## AgSc2SbTe2 [P3m1]
PBE results
volume: 28.3 Å³ per atom

## Heusler LiNi₂Ge [Fm3̄m]
r2SCAN results
calculated band gap: 0.00 eV

## orthorhombic Na₂AuIn [Cmcm]
r2SCAN results
net moment: 0.00 μB per atom

## tetragonal MgZn₂P₂ [I4₁/acd]
HSEsol results
energy of formation: -0.43 eV per atom

## monoclinic TlSbSe₂ [P2₁/m]
HSE06+D3 results
calculated least direct gap: 1.12 eV
density: 7.61 g/cm³
observed: TlSbSe2 (monoclinic, P21): band gap 0.82 eV (single crystal)

## dolomite-type MnSn(BO₃)₂
r2SCAN+U results
density: 4.77 g/cm³
energy above competing phases: -31 meV/atom
observed: density 4.78 g/cm³ (tusionite, dolomite type, calculated from cell, X-ray)

## monoclinic SiO₂ [P2₁/c]
PBE results
net moment: 0.00 μB per atom

## tetragonal LiYbO₂ [I4₁/amd]
r2SCAN results
density: 7.35 g/cm³
energy above competing phases: 15 meV/atom
cohesive energy: 5.23 eV/atom

## orthorhombic Ca₂BiF₇ [Imm2], compare: mixture
PBEsol against the same mixture results
energy in PBEsol above the mixture of its competing phases: 60 meV per atom

## monoclinic Na₃NiCo₂O₆ [C2/m]
r2SCAN results
remark: the magnetic order is undecided
largest atomic moment: 0.92 μB
magnetisation: 0.00 T
lead of parallel spins over the best other order: 0.0 meV per magnetic atom

## cubic CsSnBr3 [Pm-3m]
HSE06 results
calculated least direct gap: 0.86 eV
calculated band gap with spin-orbit coupling: 0.48 eV

## LiAlTe2 [Pna21]
r2SCAN+rVV10 results
volume: 29.8 Å³ per atom

## monoclinic Y₃BiS₆ [Pm]
r2SCAN with spin-orbit coupling results
overall share of the conduction edge's spins on one axis in r2SCAN: 88 %
valley splitting of the valence edge in r2SCAN: 0.000 meV

## orthorhombic Re₂CoRuOs₄ [Amm2]
r2SCAN results
calculated band gap: 0.00 eV

## RbAuSe3 [C2/c]
r2SCAN+rVV10 results
density: 5.82 g/cm³
energy above competing phases: 63 meV/atom
cohesive energy: 3.04 eV/atom

## tetragonal BaAgTeCl [P4/nmm]
DD-r2SCANH with spin-orbit coupling results
calculated band gap: 2.39 eV

## AlNbO4 [Cmcm]
r2SCAN+rVV10 results
density: 4.26 g/cm³
energy above competing phases: 148 meV/atom
cohesive energy: 6.64 eV/atom

## monoclinic NaTi₂VSe₄ [C2/m]
r2SCAN results
net moment: 0.00 μB per atom

## rhombohedral GaAsO₃ [R3̄], orbitals: As Ga O
r2SCAN+rVV10 results
share of O p at the bottom of a free layer's empty states: 10 %

## orthorhombic LaNiAl₂ [Cmmm]
r2SCAN results
volume: 20.4 Å³ per atom

## trigonal Nb₃Cl₈ [P3m1]
r2SCAN+rVV10 results
volume: 22.2 Å³ per atom

## monoclinic V₂F₅ [C2/c]
r2SCAN+rVV10 results
net moment: 0.71 μB per atom

## rhombohedral NaLuS₂ [R3̄m]
r2SCAN results
net moment: 0.00 μB per atom

## rutile-type CaBr2 [P42/mnm], no spin
PBE results
density: 3.20 g/cm³
cohesive energy: 3.60 eV/atom
observed: CaBr2 (Pnnm): density 3.3 g/cm³ (298 K), cohesive energy 3.76 eV per atom (heats of formation)

## orthorhombic La₂OsIr₃Si₄ [C222]
PBE results
density: 10.77 g/cm³
energy above competing phases: -5 meV/atom
cohesive energy: 6.68 eV/atom
states at Fermi level: 0.32 per eV per atom

## tetragonal AgUF₆ [P4₂/m]
harmonic phonons (r2SCAN+U, with PBEsol+U's Born charges) results
lowest optical phonon at Γ (negative if imaginary) by r2SCAN+U: 52 cm⁻¹
highest phonon at Γ without the LO shift by r2SCAN+U: 562 cm⁻¹
lowest phonon among the waves that double the cell (negative if imaginary) by r2SCAN+U: 16 cm⁻¹
most imaginary phonon (negative, or 0 if there is none) by r2SCAN+U: 0 cm⁻¹
top of the phonon spectrum by r2SCAN+U: 562 cm⁻¹
mean phonon frequency by r2SCAN+U: 226 cm⁻¹

## rhombohedral CoPd₁₂B₆ [R3̄]
r2SCAN results
remark: the magnetic order is undecided
largest atomic moment: 2.09 μB
magnetisation: 0.00 T
size of the spin polarisation at Fermi level: 0.0 %
lead of parallel spins over the best other order: -3 meV per magnetic atom

## triclinic BaLaCoMnO₆ [P1̄]
r2SCAN+U results
largest atomic moment: 2.94 μB
magnetisation: 0.00 T
lead of parallel spins over the best other order: -4 meV per magnetic atom

## Gd2SiO [R-3m]
r2SCAN results
density: 7.63 g/cm³
energy above competing phases: 314 meV/atom
cohesive energy: 5.58 eV/atom
states at Fermi level: 0.49 per eV per atom

## Heusler Ni₂MnAl
r2SCAN results
energy of formation: -0.50 eV per atom
observed: Ni2MnAl (alloy, Pm-3m): formation enthalpy -128 kJ/mol (high-temperature direct reaction calorimetry)

## tetragonal Bi₂AcO₄I [P4/mmm]
r2SCAN+rVV10 results
energy of formation: -2.08 eV per atom

## layered LiCrO₂ [R3̄m]
r2SCANh results
largest atomic moment: 2.41 μB
magnetisation: 0.00 T
lead of parallel spins over the best other order: -49 meV per magnetic atom
observed: ordered moment 2.68 μB (for Cr, neutron diffraction)